Computed values

Ni2CrP2O9 [Iba2] was studied in PBE+U, where its mean atomic volume equals 12.8 Å3/atom.
In3Al4P3As4 [R3m] (-0.8% (0001) biaxial strain) was studied in DFT (PBEsol), where its mean atomic volume equals 23.7 Å3/atom.
GeS [R3m] was studied in MACE-MPA-0 (machine-learned potential), where its mean atomic volume equals 21.0 Å3/atom. As measured, GeS (Pnma) has a volume of 20.48 Å³/atom (diffraction).
Cd2Zn2S3Se [P3m1] (+0.5% uniaxial strain along [0001]) was studied in DFT (PBEsol), where its mean atomic volume equals 22.8 Å3/atom.